Calculated properties

## FrNa₂AsO₄ [I-42m]
r2SCAN+D3(BJ) results
remark: without LO-TO splitting
highest phonon wavenumber at q = 0 (without LO–TO splitting): 794 cm^-1

## BaB₂SnO₆ [R-3]
DFT-r2SCAN results
remark: without LO-TO splitting
highest phonon wavenumber at q = 0 (without LO–TO splitting): 1241 cm^-1

## karrooite (MgTi2O5) [Cmcm]
DFT-r2SCAN results
remark: without LO-TO splitting
highest phonon wavenumber at q = 0 (without LO–TO splitting): 790 cm^-1
measured: highest zone-centre phonon 784 cm⁻¹ (at room temperature, by Raman spectroscopy, on a powder)

## BaAu2Sn2 [I4/mmm], +3% shear strain between [110] and [001]
MACE-MPA-0 (machine-learned potential) results
remark: without LO-TO splitting
highest phonon wavenumber at q = 0 (without LO–TO splitting): 117 cm^-1

## K₅H₄Cl [Immm]
SevenNet-0 (machine-learned potential) results
remark: without LO-TO splitting
highest phonon wavenumber at q = 0 (without LO–TO splitting): 611 cm^-1

## Zr2S [P63/mmc], +1.5% uniaxial strain along [0001]
DFT-r2SCAN results
remark: without LO-TO splitting
highest phonon wavenumber at q = 0 (without LO–TO splitting): 309 cm^-1

## HgZnSeTe [Cc]
DFT-r2SCAN results
remark: without LO-TO splitting
highest phonon wavenumber at q = 0 (without LO–TO splitting): 210 cm^-1

## Mg₂Cu₃Zn₃ [Amm2]
DFT-PBEsol results
remark: without LO-TO splitting
highest phonon wavenumber at q = 0 (without LO–TO splitting): 313 cm^-1

## RhMn [Pm-3m]
DFT-HSE06 results
remark: without LO-TO splitting
highest phonon wavenumber at q = 0 (without LO–TO splitting): 218 cm^-1

## wolframite-type MgMoO₄ [P2/c], pressure: 2 GPa
r2SCAN+D3(BJ) results
remark: without LO-TO splitting
highest phonon wavenumber at q = 0 (without LO–TO splitting): 917 cm^-1

## In₃GaSe₂S₂ [R3m], -1.5% strain applied along the [11-20] axis
r2SCAN+D3(BJ) results
remark: without LO-TO splitting
highest phonon wavenumber at q = 0 (without LO–TO splitting): 296 cm^-1

## Ge3SSeTe4 [P3m1], on the lattice of Hf3SSeTe4
r2SCAN+rVV10 results
remark: doubtful: this method may have relaxed the cell to another structure than the given one; without LO-TO splitting
highest phonon wavenumber at q = 0 (without LO–TO splitting): 261 cm^-1

## Hf₃Pt₂Au [P4/mmm]
DFT-HSE06 results
remark: without LO-TO splitting
highest phonon wavenumber at q = 0 (without LO–TO splitting): 144 cm^-1

## InAlGa₂TeSe₃ [Cm], (100) in-plane biaxial strain of +1.6%
PET-MAD-S 1.6+D3(BJ) (machine-learned potential) results
remark: without LO-TO splitting
highest phonon wavenumber at q = 0 (without LO–TO splitting): 372 cm^-1

## MoP [P-6m2], +1.5% biaxial strain in the (11-20) plane
DFT-PBEsol results
remark: without LO-TO splitting
highest phonon wavenumber at q = 0 (without LO–TO splitting): 399 cm^-1
measured: unstrained MoP (P-6m2): highest zone-centre phonon 409 cm⁻¹ (single crystal, Raman at room temperature)

## Hf₂Pt₂GaSb [I-42d]
PET-OMAD-S (machine-learned potential) results
remark: without LO-TO splitting
highest phonon wavenumber at q = 0 (without LO–TO splitting): 201 cm^-1

## ordered RbCl₀.₂₅Br₀.₇₅ [Pm-3m], -2.4% strain applied along the [110] axis
PBEsol+D3(BJ) results
remark: without LO-TO splitting
highest phonon wavenumber at q = 0 (without LO–TO splitting): 118 cm^-1

## GaAlNSb [Pmn21]
DFT-PBEsol results
remark: without LO-TO splitting
highest phonon wavenumber at q = 0 (without LO–TO splitting): 643 cm^-1

## Ga₃AlPSb₃ [Cm]
DFT-r2SCAN results
remark: without LO-TO splitting
highest phonon wavenumber at q = 0 (without LO–TO splitting): 389 cm^-1

## Ni₅Sn [Cmmm]
DFT-r2SCAN results
remark: without LO-TO splitting
highest phonon wavenumber at q = 0 (without LO–TO splitting): 260 cm^-1

## ScAlN2 [R3m]
PET-OMAD-S (machine-learned potential) results
remark: without LO-TO splitting
highest phonon wavenumber at q = 0 (without LO–TO splitting): 762 cm^-1

## Sn2Ge5Pb [R3m]
PET-MAD-S 1.6 (machine-learned potential) results
remark: without LO-TO splitting
highest phonon wavenumber at q = 0 (without LO–TO splitting): 263 cm^-1

## CdHgZn₂S₄ [P-42m], shear strain of +5.4% between the [110] and [001] directions
PET-OMAD-S (machine-learned potential) results
remark: without LO-TO splitting
highest phonon wavenumber at q = 0 (without LO–TO splitting): 304 cm^-1

## SbAsO₄ [I4₁/a]
rev-vdW-DF2 results
remark: without LO-TO splitting
highest phonon wavenumber at q = 0 (without LO–TO splitting): 739 cm^-1